{"compound": "CaCl6CsSb", "space_group": "P312, No. 149", "system": "+1% biaxial strain in the (0001) plane, other dimensions held", "method": "hybrid DFT (HSE06)", "computed smallest direct gap [eV]": 4.467, "median energy of the optical transitions [eV]": 9.086, "energy relative to the unstrained cell [meV/atom]": 0.621, "mean in-plane stress, positive in tension [GPa]": 0.378}
{"compound": "F5SrY", "space_group": "P4/mmm, No. 123", "system": "on the lattice of SrLaF5", "method": "evGW0@r2SCAN", "computed smallest direct gap [eV]": 9.918}
{"compound": "C5H6N2O5", "space_group": "P-1, No. 2", "method": "HSE06+D3", "computed smallest direct gap [eV]": 3.838, "hole mass (harmonic mean over directions) [m_e]": 2.144}
{"compound": "B4CCl6O", "space_group": "R3m, No. 160", "system": "+1.5% shear strain between [11-20] and [0001]", "method": "CAM-B3LYP", "computed smallest direct gap [eV]": 8.616}
{"compound": "LN-type O3SnZn", "system": "+3.6% uniaxial strain along [1-100], other dimensions held", "method": "DSH", "computed smallest direct gap [eV]": 3.658, "measured": "unstrained O3SnZn (R3c): band gap = 3.4 eV"}
{"compound": "C4H12F4O2Se2Sn2", "space_group": "P-1, No. 2", "method": "vdW-DF3-opt1", "computed smallest direct gap [eV]": 3.823}
{"compound": "CH4N2Se", "space_group": "Pmc21, No. 26", "system": "+3.6% shear strain between [100] and [001]", "method": "HSE06+D3", "computed smallest direct gap [eV]": 4.042, "hole mass (harmonic mean over directions) [m_e]": 1.130, "energy relative to the unstrained cell [meV/atom]": 0.004, "shear stress [GPa]": 0.017}
{"compound": "rock-salt SrO", "space_group": "Fm-3m", "method": "hybrid DFT (HSE06)", "computed smallest direct gap [eV]": 4.882, "shear modulus (Hill average) [GPa]": 59.07, "Young's modulus (Hill average) [GPa]": 145.9, "elastic constant C11 [GPa]": 175.6, "elastic constant C44 [GPa]": 56.62, "transverse speed of sound in a polycrystal [km/s]": 3.440, "measured": "smallest direct gap = 5.79 eV (at X, at an unstated temperature, by optical measurements, on a single crystal), shear modulus = 58.7 GPa, Young's modulus = 146.9 GPa (240 K, Hill average of single-crystal elastic constants), C11 = 160.1 GPa (cubic, single crystal, 300 K), C44 = 55.6 GPa (rocksalt), transverse speed of sound = 3.435 km/s (rock salt, single crystal, 298 K, Hill average from single-crystal constants, ultrasonic pulse)"}